Calculated properties

* rhombohedral Sc6TeO12 (R-3): PBEsol D_calc 4.581 g cm⁻³, average nearest-neighbor distance ⟨dNN⟩ 1.996 angstrom, lattice parameter a 9.219 angstrom, lattice parameter c 8.707 angstrom, mean Sc–neighbor distance (7 nearest neighbors) 2.197 angstrom [measured: a = 9.245, c = 8.734 Å (rhombohedral, 298 K, powder XRD)]
* YSi2TaO8 (I-4m2): GAM harmonic mean of the directional hole effective masses 2.604 mₑ
* monoclinic gallium vanadate (GaVO4) (C2/m): HSE12 shear sound speed (polycrystalline) 3.694 km s⁻¹, Debye temperature from elastic constants 549.1 K
* monoclinic In4Pb3GeTe4 (Cm): r²SCAN+rVV10 D_calc 6.388 g cm⁻³, average nearest-neighbor distance ⟨dNN⟩ 2.796 angstrom, lattice parameter a 25.22 angstrom, b-axis lattice constant 4.446 angstrom, lattice parameter c 7.751 angstrom, conventional-cell β 95.62 deg
* tetragonal VNb2CN2 (I4/mmm): HSE06 computed Eg 0.00 eV
* cubic TiMo2V (F-43m): MACE-MPA-0 (machine-learned potential) (remark: without LO-TO splitting) highest Γ-point phonon frequency 266 cm⁻¹
* K3P (P63/mmc), +3.6% biaxial strain in the (0001) plane, other dimensions held: PET-OMat-S (machine-learned potential) strain energy 9.468 meV per atom, mean in-plane stress σ∥ (positive = tensile) 1.060 GPa
* orthorhombic SrZn2O3 (Immm): PBEsol heat of formation -1.89 eV/atom
* orthorhombic Ga2TaAsO8 (Cmmm), -3.6% biaxial strain in (010), no Poisson relaxation: r2SCAN average nearest-neighbor distance ⟨dNN⟩ 1.833 angstrom, shortest bond length from As to its first coordination sphere 1.770 angstrom, d_max from As to its first coordination shell 1.831 angstrom
* monoclinic CdHgZn2Te4 (Cm), -1% axial strain in the [100] direction: HSE06 computed lowest direct band-gap energy E_dir 1.256 eV, strain energy 0.625 meV per atom, σ_uniaxial (tensile > 0) -0.623 GPa
* NbCoRuSi2 (I-4m2): WC mean density of states in a window of roughly ±0.2 eV centred on EF 0.612 states/eV per atom
* monoclinic W4SeTe7 (Cm), +1.6% [001] uniaxial strain, lateral dimensions fixed: rVV10 lowest optical-branch frequency at the BZ center (negative for an imaginary mode) 19.77 cm⁻¹
* beta-silicon nitride, -0.75% axial strain in the [11-20] direction: PBEsol atomic volume 10.4 Å^3/atom [measured: unstrained Si3N4 (P63/m): volume = 10.40 Å³/atom (295 K, diffraction)]
* hexagonal W4SiC2P (P-6m2): AM05 mean density of states in a window of roughly ±0.2 eV centred on EF 0.548 states/eV per atom
* super-Cmcm indium antimonide, -1.2% axial strain in the [001] direction: HSE06 mean density of states in a window of roughly ±0.4 eV centred on EF 0.297 states/eV per atom
* tetragonal CaAgSn3 (I4mm): PET-OMat-S (machine-learned potential) heat of formation -0.22 eV/atom
* trigonal InAl2P2N (P3m1): OFR2 heat of formation -0.53 eV/atom
* triclinic Li2InAlSe3S (P1): MACE-MPA-0 (machine-learned potential) shear sound speed (polycrystalline) 2.208 km s⁻¹, Debye temperature from elastic constants 252.6 K
* orthorhombic HfVW2 (Cmmm): r2SCAN atomic volume 16.3 Å^3/atom
* InGa5Bi6 (P3m1), at 8 GPa: r2SCAN atomic volume 28.8 Å^3/atom
* orthorhombic GaAl2Sb3 (C2221): WC atomic volume 29.5 Å^3/atom
* orthorhombic ZnGe3O4 (Pmm2): rVV10 (remark: without LO-TO splitting) highest Γ-point phonon frequency 522 cm⁻¹
* tetragonal NaAuS2 (P4/mbm): PBEsol lowest optical-branch frequency at the BZ center (negative for an imaginary mode) -30.85 cm⁻¹
* orthorhombic Sr2IrPdN2 (Pmmm): PBEsol aggregate compressional wave velocity VP 4.821 km s⁻¹, shear sound speed (polycrystalline) 2.602 km s⁻¹, Debye temperature from elastic constants 328.9 K
* cubic V6GeSi (Pm-3): HSE06 (remark: doubtful: it includes the strain energy of another functional's geometry) heat of formation -0.49 eV/atom
* cubic AuZn (P213): PET-MAD-S 1.6 (machine-learned potential) atomic volume 15.9 Å^3/atom [measured: AuZn (Pm-3m): volume = 15.58 Å³/atom (diffraction)]
* K2TlInBr4 (P2/m): PBEsol bulk modulus B 18 GPa
* Cs2InGaSe4 (C2): r2SCAN heat of formation -1.14 eV/atom
* tetragonal MoNb2W3 (P4/mmm): HISS+SOC atomic volume 16.3 Å^3/atom
* trigonal NbWSSe3 (P3m1): rVV10 (remark: without LO-TO splitting) highest Γ-point phonon frequency 362 cm⁻¹
* Ge7S5SeTe (R3m): MACE-MPA-0 (machine-learned potential) elastic stiffness constant C44 21.33 GPa, Poisson's ratio (Voigt–Reuss–Hill average) 0.307, aggregate compressional wave velocity VP 3.513 km s⁻¹, shear sound speed (polycrystalline) 1.852 km s⁻¹, Debye temperature from elastic constants 218.2 K
* hexagonal RbScO2 (P63/mmc), +1% axial strain in the [1-100] direction: CAM-B3LYP computed Eg 8.23 eV